{"compound": "antiperovskite CuCo₃N", "method": "DFT (PBEsol)", "phonon-limited resistivity at 300 K along the best direction [μΩ cm]": 46.90, "mean spin polarisation of a current that phonons alone scatter [%]": 52, "size of the mean spin polarisation of a current that phonons alone scatter [%]": 52, "largest spin polarisation along any direction of a current that phonons alone scatter [%]": 52}
{"compound": "Y2Ge", "space_group": "P-62m", "method": "DFT (PBEsol)", "remark": "the magnetic order is undecided", "largest atomic moment [μB]": 0.16, "magnetisation [T]": 0.00, "size of the spin polarisation at Fermi level [%]": 0.00, "lead of parallel spins over the best other order [meV per magnetic atom]": -1}
{"compound": "Cd₂SeS", "space_group": "R3m", "system": "(011̄8) face", "method": "r²SCAN+rVV10", "surface energy [J/m²]": 0.52}
{"compound": "Mg2GaSbN4", "space_group": "Pmn21", "method": "r2SCAN meta-GGA", "bulk modulus [GPa]": 143}
{"compound": "Bi₂AuTb", "space_group": "P4/nmm", "method": "r2SCAN meta-GGA", "density [g/cm³]": 12.33, "energy above competing phases [meV/atom]": 73, "states at Fermi level [per eV per atom]": 0.33}
{"compound": "GeSi3O8", "space_group": "P3221", "method": "r2SCAN meta-GGA", "density [g/cm³]": 3.07, "energy above competing phases [meV/atom]": 22, "cohesive energy [eV/atom]": 6.08}
{"compound": "MnAuSn", "space_group": "F-43m", "method": "r2SCAN meta-GGA", "shear modulus [GPa]": 29, "Young's modulus [GPa]": 78}
{"compound": "GaNb₃C", "space_group": "Cmcm", "method": "r2SCAN meta-GGA", "spread of the superconducting gap over the Fermi surface in r2SCAN, with any correction for spin-orbit coupling [%]": 62, "London penetration depth without defects in r2SCAN, with any correction for spin-orbit coupling [nm]": 73, "coherence length without defects in r2SCAN, with any correction for spin-orbit coupling [nm]": 194, "product of λ and the phonons' mean square energy in r2SCAN, with any correction for spin-orbit coupling [meV²]": 440, "logarithmic mean energy of the phonons that couple in r2SCAN, with any correction for spin-orbit coupling [meV]": 20.7}
{"compound": "BiGa₂P", "space_group": "I4̄2d", "method": "r²SCAN+rVV10", "lattice thermal conductivity along a at 300 K by the Boltzmann equation in r2SCAN [W/(m K)]": 13.10, "lattice thermal conductivity along b at 300 K by the Boltzmann equation in r2SCAN [W/(m K)]": 13.10, "lattice thermal conductivity along c at 300 K by the Boltzmann equation in r2SCAN [W/(m K)]": 10.78, "free path beyond which half of the heat is carried at 300 K by the Boltzmann equation in r2SCAN [nm]": 238.4, "mean lattice thermal conductivity with one isotope of each element at 300 K by the Boltzmann equation in r2SCAN [W/(m K)]": 12.47, "share of the heat-carrying phonons' scattering that is by four-phonon collisions at 300 K by the Boltzmann equation in r2SCAN [%]": 13.0}
{"compound": "AuPdSe₄", "space_group": "P2/m", "method": "r2SCAN meta-GGA", "formation energy [eV per atom]": -0.20}
{"compound": "In₂Ag₂GeS₆", "space_group": "Cc", "method": "r²SCAN+rVV10", "formation energy [eV per atom]": -0.52}
{"compound": "fergusonite yttrium niobate", "space_group": "C2/c", "method": "the Bethe-Salpeter equation for an X-ray absorption spectrum (on r²SCAN's bands)", "cross-section at the first peak of the O K edge by the Bethe-Salpeter equation [Mb]": 1.77}
{"compound": "Ga₂TeS₂", "space_group": "I4₁md", "system": "gap: G0W0, wavelength: 589, thickness: 500", "method": "an independent-particle absorption spectrum (r²SCAN, shifted to G0W0's gap)", "theoretical height of the onset of absorption above the band gap [eV]": 0.15, "refractive index at 589 nm": 2.48, "birefringence at 589 nm": 0.013}
{"compound": "Sn₄AgSe₅", "space_group": "I4/m", "method": "r²SCAN+rVV10", "bulk modulus [GPa]": 60}
{"compound": "Ca3Al2Ge3O12", "space_group": "Ia-3d", "method": "r²SCANh", "remark": "without LO-TO splitting", "highest zone-center phonon frequency [cm⁻¹]": 860}
{"compound": "BeZn₄S₅", "space_group": "I4̄m2", "method": "TASK", "theoretical excess of the least direct gap over the band gap in TASK [eV]": 0.00}
{"compound": "Cd₇MgO₈", "space_group": "P3m1", "method": "r²SCAN's bands fitted to HSE06's (with spin-orbit coupling)", "band gap of the bands used, in HSE06 with spin-orbit coupling [eV]": 1.44}
{"compound": "BiMoO4", "space_group": "P21/c", "method": "r2SCAN meta-GGA", "bulk modulus [GPa]": 78}
{"compound": "Rh₄GeSb₃", "space_group": "Pm", "method": "r2SCAN meta-GGA", "density [g/cm³]": 9.93, "energy above competing phases [meV/atom]": 11, "cohesive energy [eV/atom]": 4.70, "states at Fermi level [per eV per atom]": 0.38}
{"compound": "Ga₅Sr", "space_group": "P6/mmm", "method": "r2SCAN meta-GGA", "formation energy [eV per atom]": -0.26}
{"compound": "Bi₂AsSe", "space_group": "R3̄m", "method": "r²SCAN+rVV10", "net magnetic moment [μB per atom]": 0.00}
{"compound": "iron(II) oxide (FeO)", "space_group": "C2/c", "system": "gap: own, wavelength: 633, thickness: 200", "method": "r²SCAN+U with independent particles and r²SCAN+U's gap, at long wavelengths", "long-wave refractive index by independent particles": 2.23, "long-wave birefringence by independent particles": 0.056, "lab value": "FeO (Fm-3m): refractive index 2.32 (at 589 nm, approximate value)"}
{"compound": "Au2SnF8", "space_group": "P-1", "method": "r²SCAN+rVV10", "volume [Å³ per atom]": 14.2}
{"compound": "TiCa₄N₄", "space_group": "P1̄", "method": "HSE06 hybrid DFT", "lattice thermal conductivity in its best direction at 300 K by the Boltzmann equation in HSE06 [W/(m K)]": 5.49}
{"compound": "Sc3Sb2Te", "space_group": "I4/mmm", "method": "the bands' velocities (r²SCAN, with PBEsol's spin-orbit correction)", "plasma energy in r2SCAN, with any correction for spin-orbit coupling [eV]": 3.64}
{"compound": "Ca5Au3", "space_group": "I4/mcm", "method": "r²SCAN+rVV10", "density [g/cm³]": 6.02, "energy above competing phases [meV/atom]": -4, "cohesive energy [eV/atom]": 3.49, "states at Fermi level [per eV per atom]": 0.55}
{"compound": "cubic double perovskite strontium aluminum niobate", "method": "HSE06, on the structure from r²SCANh", "electronic permittivity in HSE06": 4.04}
{"compound": "aluminum arsenite (AlAsO₃)", "space_group": "R3̄", "method": "HSE06 hybrid DFT", "theoretical band gap [eV]": 5.24}
{"compound": "ScRu2Al", "space_group": "Fm-3m", "system": "(110) surface", "method": "r2SCAN meta-GGA", "work function [eV]": 4.39}
{"compound": "Sc₃S₄", "space_group": "Cmmm", "method": "r2SCAN meta-GGA", "formation energy [eV per atom]": -2.21}
{"compound": "SrCaMn(PO4)2", "space_group": "P-1", "method": "r²SCAN+U", "net magnetic moment [μB per atom]": 0.00}
{"compound": "Ga₃InN₄", "space_group": "Cm", "method": "r2SCAN meta-GGA", "theoretical band gap [eV]": 1.39, "lab value": "In0.25Ga0.75N (alloy, wurtzite, P63mc): band gap 2.71 eV (film, spectroscopic ellipsometry)"}